Calculated properties

## Cu2BaS2 (I41/amd, #141), (100) surface plane
DFT (r2SCAN) results
surface energy: 0.37 J/m2

## Y5TeSe4 (C2/m)
r2SCAN+rVV10 results
density: 5.98 g/cm³
energy above competing phases: 33 meV/atom
cohesive energy: 5.43 eV/atom
states at Fermi level: 0.48 per eV per atom

## Sc2MgTe4 (C2/m, #12)
r2SCAN+rVV10 results
volume: 29.0 Å³/atom

## Sr3Zn4 (Immm)
DFT (r2SCAN) results
bulk modulus: 29 GPa

## AlMg2CuSe4 (Pmn21, #31), temperature: 300
Boltzmann equation in r2SCAN results
mean lattice thermal conductivity in r2SCAN at 300 K: 4.5 W/(m K)
lattice thermal conductivity in its worst direction at 300 K by the Boltzmann equation in r2SCAN: 4.19 W/(m K)
ratio of the best direction's lattice thermal conductivity to the worst's at 300 K by the Boltzmann equation in r2SCAN: 1.19
mean width of the phonons, as a share of their frequency, at 300 K by the Boltzmann equation in r2SCAN: 1.85 %
share of the lattice thermal conductivity that is tunnelling between modes at 300 K by the Boltzmann equation in r2SCAN: 3.04 %

## BaTa2O6 (barium metatantalate) (Cmcm, #63)
DFT (r2SCAN) results
lattice thermal conductivity along a at 300 K by the Boltzmann equation in r2SCAN: 5.62 W/(m K)
lattice thermal conductivity along b at 300 K by the Boltzmann equation in r2SCAN: 1.69 W/(m K)
lattice thermal conductivity along c at 300 K by the Boltzmann equation in r2SCAN: 1.70 W/(m K)
free path beyond which half of the heat is carried at 300 K by the Boltzmann equation in r2SCAN: 7.0 nm
mean lattice thermal conductivity with one isotope of each element at 300 K by the Boltzmann equation in r2SCAN: 3.01 W/(m K)
share of the heat-carrying phonons' scattering that is by four-phonon collisions at 300 K by the Boltzmann equation in r2SCAN: 10.4 %

## TiGaO3 (P-31m, #162)
hybrid DFT (HSE06) results
calculated band gap: 2.70 eV

## Ti3RhC2 (P63/mmc)
isotropic Eliashberg theory in r2SCAN results
superconducting temperature by isotropic Eliashberg theory in r2SCAN, with any correction for spin-orbit coupling: 0.0 K

## TaHf2Ge2 (P4/mbm, #127), (211) surface plane
DFT (r2SCAN) results
surface energy: 2.00 J/m2

## Cd2Nb2O7 (Fd-3m)
DFT (r2SCAN) results
electronic permittivity by r2SCAN: 5.84

## Be4TcNb (P63mc, #186), spin-orbit: if heavy
DFT (r2SCAN) results
phonon-limited resistivity at 300 K along the best direction in r2SCAN, with any correction for spin-orbit coupling: 52.33 μΩ cm
ratio of the highest to the lowest resistivity by direction in r2SCAN, with any correction for spin-orbit coupling: 1.06
phonon-limited resistivity at 77 K by Ziman's formula in r2SCAN, with any correction for spin-orbit coupling: 3.52 μΩ cm
rise of the phonon-limited resistivity with temperature at 300 K in r2SCAN, with any correction for spin-orbit coupling: 0.478 % per K
Drude lifetime of the electrons at 300 K: 17.87 fs
plasma energy in r2SCAN: 2.26 eV

## SrCuCdF7 (P21/c)
r2SCAN+U results
free path beyond which half of the heat is carried at 300 K by the Boltzmann equation in r2SCAN+U: 6.1 nm
share of the heat-carrying phonons' scattering that is by four-phonon collisions at 300 K by the Boltzmann equation in r2SCAN+U: 16.8 %

## Ti2ScN2 (C2/m, #12), spin-orbit: if heavy
isotropic Eliashberg theory in r2SCAN results
superconducting temperature by isotropic Eliashberg theory: 0.7 K

## WScO4 (P2/c, #13)
r2SCAN+U results
largest atomic moment: 0.40 μB
magnetisation: 0.00 T
lead of parallel spins over the best other order: -10 meV per magnetic atom

## Ca5Au2 (C2/c)
r2SCAN+rVV10 results
calculated band gap: 0.00 eV

## Zr3Er5N8 (R-3m, #166)
DFT (r2SCAN) results
volume: 13.1 Å³/atom

## SnHg2Se4 (I-4, #82)
r2SCAN+rVV10 results
bulk modulus: 35 GPa

## LaTlSe2 (R-3m, #166)
DFT (r2SCAN) results
lattice thermal conductivity in its best direction at 300 K by the Boltzmann equation in r2SCAN: 1.26 W/(m K)

## SnAlLiSe4 (I-4, #82)
r2SCAN+rVV10 results
formation energy: -0.87 eV/atom

## Sc3BiTe2 (Cmcm, #63)
r2SCAN+rVV10 results
net magnetic moment: 0.00 μB/atom

## monoclinic lanthanum tantalate
hybrid DFT (HSE06) results
volume: 13.6 Å³/atom
experiment: volume 13.58 Å³/atom (diffraction)

## ZnGa2 (Fddd)
Meep, on r2SCAN+rVV10 results
wire-grid extinction ratio at 365 nm: 31.8 dB
wire-grid transmittance at 365 nm: 86 %

## Ca2OS (Pmmn, #59)
hybrid DFT (HSE06) results
volume: 19.2 Å³/atom

## InCd2AgS4 (I-42m, #121)
r2SCAN+rVV10 results
calculated band gap: 1.08 eV